## Sr2TiPtO6 (space group I4/m)
r²SCAN results
ΔH$_f$: -2.60 eV per atom

## Sn$_3$S$_2$Se$_4$ (space group C2/m)
SevenNet-0+D3(BJ) (machine-learned potential) results
ΔH$_f$: -0.46 eV per atom

## NdPdGe$_2$ (space group Cmcm)
MS0 results
remark: doubtful: it includes the strain energy of another functional's geometry
ΔH$_f$: -0.90 eV per atom

## LaNiGeN (space group P4/nmm)
r2SCAN+rVV10 results
ΔH$_f$: -1.02 eV per atom

## SnGe$_2$Si$_3$N$_8$ (space group Cc)
r²SCAN results
ΔH$_f$: -0.62 eV per atom

## Ta2WB2 (space group P4/mbm)
r²SCAN results
ΔH$_f$: -0.73 eV per atom

## Ta$_2$MoS$_5$Se (space group Cm)
LDA results
remark: doubtful: it includes the strain energy of another functional's geometry
ΔH$_f$: -1.11 eV per atom

## VSn2Se6 (space group P-31m), sheet, 1 layer
rev-vdW-DF2 results
ΔH$_f$: -0.32 eV per atom

## WSSe (space group Pnma)
LDA results
remark: doubtful: it includes the strain energy of another functional's geometry
ΔH$_f$: -0.81 eV per atom

## BaPt$_2$As (space group I$\bar{4}$2d)
MS-B86bl results
remark: doubtful: it includes the strain energy of another functional's geometry
ΔH$_f$: -0.79 eV per atom

## YFeIrSi$_2$ (space group I$\bar{4}$m2)
N12 results
remark: doubtful: it includes the strain energy of another functional's geometry
ΔH$_f$: -1.08 eV per atom

## TiPd$_3$ (space group I4/mmm)
r2SCAN+rVV10 results
ΔH$_f$: -0.63 eV per atom
expt.: TiPd3 (P63/mmc): formation enthalpy -260 kJ/mol (powder, direct synthesis calorimetry)